potassium tantalate (space group Pm3̄m, no. 221)
functional: r2SCAN
computed band gap: 2.63 eV
experimental value: band gap = 3.5 eV (powder, diffuse reflectance)

Pb₇Si (space group R3m, no. 160)
functional: PBEsol
computed band gap: 0.00 eV

Ca2AlTaO6 (space group Fm-3m)
functional: HSEsol
computed band gap: 5.07 eV

GeNi₇ (space group Fm3̄m, no. 225), +2.4% (001) biaxial strain
functional: optB88-vdW
computed band gap: 0.00 eV

AlAs₂Ga₂InP₂ (space group P2, no. 3)
functional: HSE06
computed band gap: 1.74 eV

NV₂Zn (space group R3̄m, no. 166), cell parameters taken from Ti₂ZnN
functional: HSE12s
computed band gap: 0.00 eV

Br₆SnSr (space group Fm3̄m, no. 225)
functional: HSE06
computed band gap: 1.94 eV

RbK2NaBr4 (space group P2/m), +1.5% biaxial strain in the (001) plane
functional: r2SCAN+D3(BJ)-ATM
computed band gap: 4.80 eV